Task: estimate the PBE+U result for BaMnO3 (P63mc).
Answer: atomic volume 14.3 A^3/atom
Experiment gives BaMnO3 (P63/mmc) a volume of 13.54 Å³/atom (diffraction).

Task: estimate the r2SCAN+D4 result for TiLi2GeO5 (P4/nmm).
Answer: atomic volume 10.6 A^3/atom

Task: estimate the B3LYP result for MgAgAs-type PdErSb.
Answer: atomic volume 24.1 A^3/atom

Q: What does BLYP give for scheelite-type CaMoO4 (I41/a)?
A: The atomic volume is 13.9 A^3/atom.
In experiments on it, the volume is 12.98 Å³/atom (diffraction).

Task: estimate the BEEF-vdW result for half-Heusler HfPdSn (F-43m).
Answer: atomic volume 21.7 A^3/atom
Measurements on HfPdSn (F-43m) find a volume of 20.83 Å³/atom (diffraction).

Task: estimate the DFT (r2SCAN) result for CaTiSiO5 (calcium titanium silicate) (C2/c).
Answer: atomic volume 11.5 A^3/atom
Experiment gives it a volume of 11.49 Å³/atom (diffraction).

Q: What does BEEF-vdW give for PbCrO4 (lead chromate) (P21/c)?
A: The atomic volume is 16.1 A^3/atom.
Experimentally, it has a volume of 14.67 Å³/atom (diffraction).

Q: What does AM05 give for YbPO4 (ytterbium orthophosphate) (I41/amd)?
A: The atomic volume is 11.8 A^3/atom.
When it is measured, the volume is 11.52 Å³/atom (diffraction).

Task: estimate the RPBE result for K3B6O10Cl (R3m).
Answer: atomic volume 14.1 A^3/atom
Experimentally, it has a volume of 12.91 Å³/atom (293 K, diffraction).

Task: estimate the MS2 result for alpha-InCl (P213).
Answer: atomic volume 28.3 A^3/atom
When InCl (P213) is measured, the volume is 29.56 Å³/atom (diffraction).

Q: What does PBE0 give for Ca4LaO(BO3)3 (Cm)?
A: The atomic volume is 13.0 A^3/atom.
Experimentally, it has a volume of 13.01 Å³/atom (diffraction).

Task: estimate the BLYP result for Ta (Im-3m).
Answer: atomic volume 18.9 A^3/atom
In the lab, it shows a volume of 18.01 Å³/atom (diffraction).

Task: estimate the BLYP result for Au3Tm (Pmmn).
Answer: atomic volume 21.2 A^3/atom
When it is measured, the volume is 18.83 Å³/atom (diffraction).

Q: What does PBE+D3 give for α-phosphorus sesquisulfide?
A: The atomic volume is 23.1 A^3/atom.
Experiment gives it a volume of 24.29 Å³/atom (diffraction).

Task: estimate the r2SCAN0 result for CsCl-type iron monoaluminide.
Answer: atomic volume 13.5 A^3/atom
When it is measured, the volume is 12.32 Å³/atom (diffraction).

Task: estimate the DFT (r2SCAN) result for SrGa2S4 (Fddd).
Answer: atomic volume 23.7 A^3/atom

Q: What does BLYP give for B2 AlPd (Pm-3m)?
A: The atomic volume is 15.2 A^3/atom.

Task: estimate the revPBE+D3 result for rutile nickel(II) fluoride (remark: D3 may have made this false).
Answer: atomic volume 11.5 A^3/atom
Experimentally, it has a volume of 11.11 Å³/atom (diffraction).

Q: What does B3LYP give for marcasite iron ditelluride (Pnnm)?
A: The atomic volume is 22.9 A^3/atom.
Measurements on FeTe2 (Pnnm) find a volume of 21.44 Å³/atom (diffraction).

Q: What does RPBE give for TmPO4 (I41/amd)?
A: The atomic volume is 12.2 A^3/atom.
When TmPO4 (I41/amd) is measured, the volume is 11.62 Å³/atom (diffraction).

Q: What does r2SCAN+rVV10 give for double perovskite NbInCa2O6?
A: The atomic volume is 12.4 A^3/atom.
Experimentally, it has a volume of 12.52 Å³/atom (diffraction).

Q: What does PBE0 give for rock-salt RbI (Fm-3m)?
A: The atomic volume is 51.6 A^3/atom.
Experimentally, it has a volume of 49.21 Å³/atom (diffraction).

Task: estimate the vdW-DF2 result for LaNi12B6 (Cmc21).
Answer: atomic volume 11.2 A^3/atom
In experiments on it, the volume is 10.37 Å³/atom (diffraction).

Task: estimate the revPBE+D3 result for rock-salt scandium mononitride (Fm-3m).
Answer: atomic volume 11.1 A^3/atom
As measured, it has a volume of 10.94 Å³/atom (diffraction).